Computed values

compound  space group  functional  result  measured
Li<sub>2</sub>BaPaF<sub>8</sub>  I-4  HSE06 hybrid DFT  theoretical smallest direct gap 3.36 eV  -
Bi<sub>2</sub>O<sub>2</sub>IBr  P4mm  HSE06 hybrid DFT  theoretical smallest direct gap 2.81 eV; theoretical band gap including spin-orbit coupling 1.87 eV; theoretical direct gap E<sub>g</sub>,dir with spin-orbit coupling included 2.13 eV  Bi2O2IBr (alloy, P4/nmm): band gap 1.81 eV (diffuse-reflectance absorption edge)
Na<sub>6</sub>CaI<sub>8</sub>  Fm-3m  r²SCAN+rVV10  theoretical smallest direct gap 4.56 eV; theoretical band gap including spin-orbit coupling 4.22 eV  -
ScPaV<sub>2</sub>O<sub>8</sub>  I-4  r2SCAN meta-GGA  theoretical smallest direct gap 0.28 eV; theoretical band gap including spin-orbit coupling 0.24 eV  -
CsNbV<sub>2</sub>O<sub>8</sub>  P2<sub>1</sub>/m  r2SCAN meta-GGA  theoretical smallest direct gap 3.00 eV  -
Gd(SH)S  P2<sub>1</sub>/m  HSE06 hybrid DFT  theoretical smallest direct gap 3.09 eV  -
LiPbInO4  Imma  r2SCAN meta-GGA  theoretical smallest direct gap 1.67 eV; theoretical band gap including spin-orbit coupling 1.69 eV  -
NbO2  P21/c  HSE06 hybrid DFT  theoretical smallest direct gap 0.76 eV  -